Simulation summary

## arsenopyrite-type iridium pernitride, +1.2% (010) biaxial strain
HSE results
unit-cell parameter a: 4.860 Å
lattice parameter b: 4.856 Å
lattice parameter c: 4.901 Å
density ρ: 13.30 g/cm^3
mean nearest-neighbor separation: 1.623 Å
distance from nitrogen to the closest atom in its first coordination shell: 1.420 Å

## titanium tin platinum sulfide Ti₂SnPtS₈ (space group P3m1, #156)
r2SCAN+rVV10 results
unit-cell parameter a: 3.515 Å
lattice parameter c: 22.78 Å
density ρ: 4.537 g/cm^3
mean nearest-neighbor separation: 2.451 Å

## AgCuBi (space group F-43m)
r²SCAN results
unit-cell parameter a: 6.313 Å
density ρ: 10.04 g/cm^3
mean nearest-neighbor separation: 2.734 Å
average distance d_avg from Bi to the 4 nearest atoms: 2.734 Å

## Si₃C (space group P3m1, #156), at p = 3 GPa
r²SCAN results
unit-cell parameter a: 3.378 Å
lattice parameter c: 17.50 Å
density ρ: 2.773 g/cm^3
mean nearest-neighbor separation: 2.012 Å
distance from carbon to the closest atom in its first coordination shell: 1.901 Å
longest C bond length in the first coordination shell: 2.028 Å

## CdZnHgMgTe₄ (space group Cm, #8), -2% (010) biaxial strain
HSE results
unit-cell parameter a: 16.51 Å
lattice parameter b: 4.631 Å
lattice parameter c: 7.727 Å
density ρ: 5.805 g/cm^3
mean nearest-neighbor separation: 2.726 Å
distance from cadmium to the closest atom in its first coordination shell: 2.800 Å

## Al₅PBi₂Sb₂ (space group R3m, #160), +1.6% (0001) biaxial strain
r²SCAN results
unit-cell parameter a: 4.389 Å
lattice parameter c: 52.61 Å
density ρ: 4.696 g/cm^3
mean nearest-neighbor separation: 2.618 Å
distance from bismuth to the closest atom in its first coordination shell: 2.714 Å
longest Bi bond length in the first coordination shell: 2.744 Å

## BFCl2 (space group Cmcm)
HSE06+D3 results
remark: doubtful: two programs disagree under rVV10
unit-cell parameter a: 6.288 Å

## intermetallic CuAuIn₂ (space group P4/mmm, #123), at p = 10 GPa
r²SCAN results
unit-cell parameter a: 3.495 Å
lattice parameter c: 5.643 Å
density ρ: 11.81 g/cm^3
mean nearest-neighbor separation: 2.779 Å
average Cu-site bond length (8 nearest neighbors): 2.824 Å

## Mn4Fe2GeSi (space group P-4m2), at 16 GPa
r²SCAN results
remark: doubtful
unit-cell parameter a: 3.924 Å
lattice parameter c: 5.562 Å
density ρ: 8.380 g/cm^3
mean nearest-neighbor separation: 2.397 Å
distance from iron to the closest atom in its first coordination shell: 2.391 Å
longest Fe bond length in the first coordination shell: 2.830 Å

## Sn2GeSi (space group P-4m2)
r²SCAN results
unit-cell parameter a: 4.296 Å
lattice parameter c: 6.052 Å
density ρ: 5.026 g/cm^3
mean nearest-neighbor separation: 2.620 Å
distance from germanium to the closest atom in its first coordination shell: 2.643 Å
longest Ge bond length in the first coordination shell: 2.643 Å

## anti-ThCr2Si2-type BiLa₂O₂
r²SCAN results
unit-cell parameter a: 4.078 Å
lattice parameter c: 14.25 Å
density ρ: 7.273 g/cm^3
mean nearest-neighbor separation: 2.642 Å
distance from oxygen to the closest atom in its first coordination shell: 2.373 Å
longest O bond length in the first coordination shell: 2.373 Å
lab value: a = 4.084 Å (powder)

## Ag₂CuC₃N₃S₃ (space group Cm, #8)
r²SCAN results
unit-cell parameter a: 7.083 Å
lattice parameter b: 12.26 Å
lattice parameter c: 6.063 Å
density ρ: 3.058 g/cm^3
mean nearest-neighbor separation: 1.519 Å
lattice angle β of the conventional cell: 110.7 °